Simulation summary

Calculations on orthorhombic CdHgZnSe3 (cadmium mercury zinc selenide) (space group Imm2) (-1.5% strain applied along the [100] axis) with GGA-PBEsol yield an atomic volume of 26.2 Å^3/atom.

With GGA-PBEsol, we obtain for orthorhombic O6 Si2 Ti1 (space group C222) an atomic volume of 15.7 Å^3/atom.

With PET-OMat-S (machine-learned potential), we obtain for CuCoAl2 (space group Fm-3m) an atomic volume of 12.4 Å^3/atom.

Calculations on wurtzite GaN (space group P63mc) ((0001) biaxial strain, ε = +3%) with LDA yield an atomic volume of 11.7 Å^3/atom. When unstrained GaN (P63mc) is measured, the volume is 11.52 Å³/atom (diffraction).

Calculations on trigonal C2 I1 Y3 (space group P-3m1) with r²SCAN yield an atomic volume of 21.0 Å^3/atom.

With GGA-PBEsol, we obtain for fluorite-type MgF2 an atomic volume of 10.0 Å^3/atom. Measurements on MgF2 (P42/mnm) find a volume of 10.88 Å³/atom (diffraction).

Calculations on CsCl-type HfIr with LAK yield an atomic volume of 17.9 Å^3/atom.

With GGA-PBE, we obtain for monoclinic MgZn2O3 (magnesium zinc oxide) (space group Cm) an atomic volume of 12.3 Å^3/atom.